First-principles data

With MACE-MPA-0 (machine-learned potential), we obtain for MgZn5S6 (Cm, no. 8) a mean atomic volume of 20.7 Å³ per atom.

Calculations on ordered In0.1Ga0.1Al0.8Sb (Cm, no. 8) with PET-MAD-S 1.6 (machine-learned potential) yield a mean atomic volume of 30.0 Å³ per atom.

In experiments on Pd (Fm-3m), the volume is 14.75 Å³/atom (diffraction). With SevenNet-0 (machine-learned potential), we obtain for hexagonal close-packed palladium a mean atomic volume of 15.5 Å³ per atom.

Calculations on spinel cobalt ferrite with SevenNet-l3i5 (machine-learned potential) yield a mean atomic volume of 11.1 Å³ per atom.

With PET-OMat-S (machine-learned potential), we obtain for ordered SrHf0.5Ti0.5O3 (Pmm2, no. 25) (-3% biaxial strain in the (100) plane) a mean atomic volume of 12.8 Å³ per atom.

With rev-vdW-DF2, we obtain for ordered Sn0.5Ge0.5Se0.5Te0.5 (Pmn2_1, no. 31) a mean atomic volume of 28.0 Å³ per atom.

Calculations on SnPb2S3 (I4/mmm, no. 139) with DFT (PBE) yield a mean atomic volume of 26.4 Å³ per atom.

Calculations on ordered W0.5Mo0.5SSe (P-6m2, no. 187) (-3% biaxial strain in the (0001) plane) with rev-vdW-DF2 yield a mean atomic volume of 18.6 Å³ per atom.

With DFT (PBE), we obtain for NaAgB2 (P-6m2, no. 187) (at 6 GPa) a mean atomic volume of 12.6 Å³ per atom.

In experiments on unstrained Ba4Ta2O9 (P63/m), the volume is 17.83 Å³/atom (diffraction). With DFT (PBEsol), we obtain for Ba4Ta2O9 (P63/m) (-1.2% biaxial strain in the (0001) plane) a mean atomic volume of 17.2 Å³ per atom.

Calculations on Mg2CdSn5O8 (Pm, no. 6) (at 4 GPa) with MACE-MPA-0+D3(BJ) (machine-learned potential) yield a mean atomic volume of 15.7 Å³ per atom.

With DFT (PBE), we obtain for FePt2Ni (P4/mmm, no. 123) (remark: not the ground state) a mean atomic volume of 13.8 Å³ per atom.

With DFT (r2SCAN), we obtain for Nb2CN (P4/mmm, no. 123) (+4.5% uniaxial strain along [100]) a mean atomic volume of 11.2 Å³ per atom.

Calculations on FeSi-type ruthenium monosilicide (P2_13, no. 198) with PET-OMAD-S (machine-learned potential) yield a mean atomic volume of 12.9 Å³ per atom.

With DFT (PBE), we obtain for ordered AlP0.5Sb0.5 (P3m1, no. 156) a mean atomic volume of 25.2 Å³ per atom.

With PET-OMat-S+D3(BJ) (machine-learned potential), we obtain for ordered InSe0.5S0.5 (P-6m2, no. 187) a mean atomic volume of 27.8 Å³ per atom.

Calculations on ordered PtGe0.375Si0.625 (Pm, no. 6) with DFT (PBE) yield a mean atomic volume of 15.9 Å³ per atom.

With PET-OMat-S+D3(BJ) (machine-learned potential), we obtain for MgZnO2 (P3m1) (+2% uniaxial strain along [0001]) a mean atomic volume of 12.1 Å³ per atom.

Calculations on Fe3Co2Pt (P4/mmm, no. 123) with PET-OMat-S (machine-learned potential) yield a mean atomic volume of 12.3 Å³ per atom.

Calculations on ordered Cs2Hf0.5Zr0.5I6 (R-3m, no. 166) (-1% biaxial strain in the (10-10) plane) with DFT (PBEsol) yield a mean atomic volume of 42.0 Å³ per atom.

Calculations on TlLuTe2 (R-3m, no. 166) with PET-OMat-S (machine-learned potential) yield a mean atomic volume of 34.3 Å³ per atom.

With DFT (PBEsol), we obtain for PdNi3GeSi3 (Pm, no. 6) (-1% biaxial strain in the (100) plane) a mean atomic volume of 12.7 Å³ per atom.

With rigid-ion Morse (force field), we obtain for Sr2ZrSnO6 (I4/m) a mean atomic volume of 13.7 Å³ per atom.

With DFT (PBEsol), we obtain for Tl3AsSe2S (Cm, no. 8) (+0.75% biaxial strain in the (001) plane) a mean atomic volume of 27.2 Å³ per atom.

With DFT (PBE), we obtain for RuCoPdSi6 (P3m1, no. 156) a mean atomic volume of 14.7 Å³ per atom.

When unstrained ThAl2 (P6/mmm) is measured, the volume is 23.13 Å³/atom (diffraction). With r2SCAN+rVV10, we obtain for ThAl2 (P6/mmm) (+2.4% uniaxial strain along [0001]) a mean atomic volume of 23.6 Å³ per atom.

In the lab, Sc (Fm-3m) shows a volume of 23.41 Å³/atom (diffraction). Calculations on Sc (Fm-3m) with DFT (PBEsol) yield a mean atomic volume of 23.6 Å³ per atom.

With DFT (PBE), we obtain for NaAg2SbS4 (I-42m, no. 121) (at 4 GPa) a mean atomic volume of 23.7 Å³ per atom.

With PET-OMat-S (machine-learned potential), we obtain for Ge3As4 (P63/m) a mean atomic volume of 27.6 Å³ per atom.

Calculations on ordered Sc0.5Al0.5N (P3m1, no. 156) (at 15 GPa) with DFT (PBEsol) yield a mean atomic volume of 10.8 Å³ per atom.

Experimentally, NaAg3O2 (Ibam) at ambient pressure has a volume of 16.00 Å³/atom (diffraction). With SevenNet-0 (machine-learned potential), we obtain for NaAg3O2 (R-3m, no. 166) (at 7.5 GPa) (remark: doubtful: it relaxed to a cell whose proportions differ from the given one's by over 8%) a mean atomic volume of 17.1 Å³ per atom.

With DFT (PBEsol), we obtain for LiBiSn2O6 (R3, no. 146) a mean atomic volume of 12.6 Å³ per atom.